Simulation summary

formula  symmetry  experimental value  method  remark  volume [Å³ per atom]
MoMnO4  Cmmm  MoMnO4 (C2/m): volume = 14.23 Å³/atom (diffraction)  GGA-PBE  doubtful  10